Computed values

| compound | space group | case | experiment | functional | remark | result |
|---|---|---|---|---|---|---|
| Ga2AlSb3 | C2221, No. 20 | - | - | HSE06@PBE | - | calculated minimum direct band gap 1.067 eV |
| K2NaAlF6 | Fm-3m | +1% biaxial strain in the (111) plane | - | r2SCAN meta-GGA | - | calculated minimum direct band gap 8.089 eV |
| tungsten disulfide (WS2) | - | nanosheet, in-plane ε_xx = ε_yy = +2% | - | HSE06 hybrid DFT | - | valence band maximum below the vacuum level 6.22 eV |
| NbW3 | P2/m | - | - | PET-OMAD-S (machine-learned potential) | - | bulk modulus K 258 GPa |
| TaMoS4 | - | nanosheet, in-plane ε_xx = ε_yy = +4.5% | - | DFT (PBE) | - | vacuum work function 6.09 eV |
| CsTlP2S6 | Imm2, No. 44 | +1.2% (100) biaxial strain | - | DFT (PBEsol) | - | unit-cell edge length a 7.060 Å; unit-cell parameter b 9.171 Å; lattice parameter c 8.461 Å; density 3.587 g/cc; mean nearest-neighbour distance 2.294 Å; distance from sulfur to the closest atom in its first coordination shell 1.981 Å |
| Sn2Si5 | Imma, No. 74 | - | - | PET-OMat-S (machine-learned potential) | - | V/N 23.8 Å³ per atom |
| InGa3Se3S | P3m1 | at 1 GPa | - | PET-OMat-S+D3(BJ) (machine-learned potential) | - | V/N 24.0 Å³ per atom |
| hcp copper | - | - | Cu (Fm-3m): volume 11.49 Å³/atom (180 K, diffraction) | WC | - | V/N 11.5 Å³ per atom |
| BaSrHfSnO6 | Pmmm, No. 47 | -0.8% [010] uniaxial strain | - | DFT-LDA | - | hole conductivity effective mass (directional harmonic mean) 1.143 m0 |
| ordered Mg0.75Zn0.25O | P-43m, No. 215 | -0.5% (001) biaxial strain | - | HSE06@PBE | - | calculated band-gap energy 4.32 eV |
| Pt2Pd2Si3Ge | Pm, No. 6 | - | - | PET-OMat-S (machine-learned potential) | - | V/N 15.6 Å³ per atom |
| Al2Ga2P2AsSb | Cm, No. 8 | -1% (100) biaxial strain | - | DFT (PBEsol) | doubtful | electron band mass 0.24 m0 |
| ordered Mg0.5Zn0.5O | P3m1, No. 156 | +2% (10-10) biaxial strain | Mg0.5Zn0.5O (alloy, P63mc): band gap 4.5 eV (film) | HSE06@PBE | - | calculated band-gap energy 3.30 eV |
| Sb3AsSe3 | R3m, No. 160 | +2.4% [1-100] uniaxial strain | - | DFT-LDA | doubtful | electron band mass 0.95 m0 |
| orthorhombic potassium niobate | - | Amm2 symmetry before relaxation | formation enthalpy -1336 kJ/mol (orthorhombic perovskite, powder, 298 K, oxide melt solution calorimetry with thermochemical cycle) | revPBE | - | heat of formation -2.45 eV/atom |
| Ga3Al3N5P | P3m1, No. 156 | - | - | PET-MAD-S 1.6 (machine-learned potential) | - | G_H 87.95 GPa; modulus of elasticity (Hill average) 224.7 GPa; C11 280.7 GPa; C12 116.0 GPa; C13 98.63 GPa; C33 325.0 GPa |
| orthorhombic silicon disulfide | Ibam, No. 72 | - | - | GW (G0W0 from PBE) | - | calculated band-gap energy 4.36 eV |
| AgCuSn2 | P3m1 | - | - | DFT (PBEsol) | - | heat of formation 0.15 eV/atom |
| Y2Al3BN6 | Cm, No. 8 | at a pressure of 6 GPa | - | DFT (PBE) | - | calculated band-gap energy 2.18 eV |
| Tl2InGaF6 | Fm-3m, No. 225 | - | - | DFT (PBEsol) | - | heat of formation -2.05 eV/atom |
| MnTe2 | Fd-3m | - | MnTe2 (pyrite, Pa-3): bulk modulus 32.4 GPa | DFT (PBE) | - | bulk modulus K 25 GPa |
| SrAuSi3 | I4mm, No. 107 | +0.75% (001) biaxial strain | - | DFT (PBEsol) | - | lattice strain Δd/d_0 of the (001) planes -0.681 % |
| Zr2AgCuSi4 | P-4m2, No. 115 | - | - | PET-OMat-S (machine-learned potential) | - | bulk modulus K 124 GPa |